HfGe3O8 (P-1), P-1 order with 46% unlike pairs; HSE06 hybrid DFT; volume: 9.8 Å³/atom
CS14 (R-3m); PET-OMAD-S+D3(BJ) (machine-learned potential); volume: 22.6 Å³/atom [experimental value: volume = 25.30 Å³/atom (diffraction)]
ordered MgZn0.75Cd0.25LaIn (P-43m); r2SCAN meta-GGA; volume: 25.0 Å³/atom
K2Au2TiSe4 (C222); r2SCAN meta-GGA; volume: 27.1 Å³/atom
PtTe (P42/m); MACE-MPA-0 (machine-learned potential); volume: 24.9 Å³/atom [experimental value: PtTe (P63/mmc): volume = 19.93 Å³/atom (diffraction)]
K2ZrI4Br2 (I4/m); TM; volume: 38.0 Å³/atom
NiCu4Ag2In2 (C2/m); DFT (PBEsol); volume: 14.4 Å³/atom
Sr2ZnPSb (Cmc21), at 4 gigapascals; PBEsol+D3; volume: 25.1 Å³/atom
BaCrF6 (R-3m), spins antiparallel between neighbouring (10-10) planes; r2SCAN meta-GGA; volume: 13.8 Å³/atom [experimental value: BaCrF6 (R-3m): volume = 13.83 Å³/atom (diffraction)]
platinum (Pt) (Fm-3m); AM05; volume: 14.9 Å³/atom [experimental value: volume = 15.08 Å³/atom (diffraction)]
chromium diarsenide (CrAs2) (C2/m); DFT (PBEsol); volume: 14.8 Å³/atom
Ba2ZnO3 (Immm), +1% [100] uniaxial strain; rigid-ion Morse (force field); volume: 17.6 Å³/atom [experimental value: unstrained Ba2ZnO3 (C2/c): volume = 17.36 Å³/atom (diffraction)]
NaAg2YCl6 (R3); MACE-MPA-0 (machine-learned potential); volume: 26.4 Å³/atom
HgAsP (C2); PET-MAD-S 1.6 (machine-learned potential) (remark: doubtful: it relaxed to a cell whose proportions differ from the given one's by over 8%); volume: 23.4 Å³/atom
NiAgCu6 (P2/m); SevenNet-0 (machine-learned potential); volume: 12.5 Å³/atom
Pt4TiSSe9 (P3m1); rVV10; volume: 22.0 Å³/atom
Sn3S2Se (C2/c); DFT (PBEsol); volume: 24.5 Å³/atom
NbFe2Si (Fm-3m); r2SCAN meta-GGA; volume: 12.2 Å³/atom
La3Cu4Sn4 (I-43m); DFT (PBEsol); volume: 22.6 Å³/atom
PtAu2AgIn2 (R3m); r2SCAN meta-GGA; volume: 21.2 Å³/atom
ordered Ge0.875Si0.125 (Cm), +1.5% [100] uniaxial strain; DFT-LDA; volume: 22.4 Å³/atom
beta-PbO (Pbcm), +2.4% biaxial strain in the (100) plane; r²SCAN+rVV10; volume: 19.9 Å³/atom [experimental value: unstrained PbO (Pbcm): volume = 19.30 Å³/atom (diffraction)]
oxammite (C2H10N2O5), ε_biax = +0.8% in the (100) plane; HSE06+D3; volume: 8.0 Å³/atom [experimental value: unstrained C2H10N2O5 (P21212): volume = 8.30 Å³/atom (diffraction)]
MgGa2SSe3 (P1), -1% [001] uniaxial strain; r2SCAN meta-GGA; volume: 24.6 Å³/atom
HfZr4Hg (P4/mmm); DFT (PBEsol); volume: 21.6 Å³/atom
Y2Cu4Pb5 (I4/mmm); PET-OMAD-S (machine-learned potential); volume: 22.0 Å³/atom
CuIn5S4Se4 (P-42m); r2SCAN meta-GGA; volume: 26.4 Å³/atom
Sr2RhCdN (P4/mmm), -2% [001] uniaxial strain; DFT-LDA; volume: 21.2 Å³/atom
C6H6INO (P21), at 1.5 gigapascals; rVV10; volume: 10.4 Å³/atom
zirconium digermanide (ZrGe2) (I4/mmm); DFT (PBEsol); volume: 17.7 Å³/atom [experimental value: ZrGe2 (Cmcm): volume = 17.78 Å³/atom (diffraction)]
ordered Ba0.5Sr0.5Mn2O3 (C2/m); DFT (PBEsol); volume: 14.0 Å³/atom
D022 VPt3 (I4/mmm), -1.2% biaxial strain in the (001) plane; r2SCAN meta-GGA; volume: 14.6 Å³/atom [experimental value: unstrained VPt3 (I4/mmm): volume = 14.58 Å³/atom (diffraction)]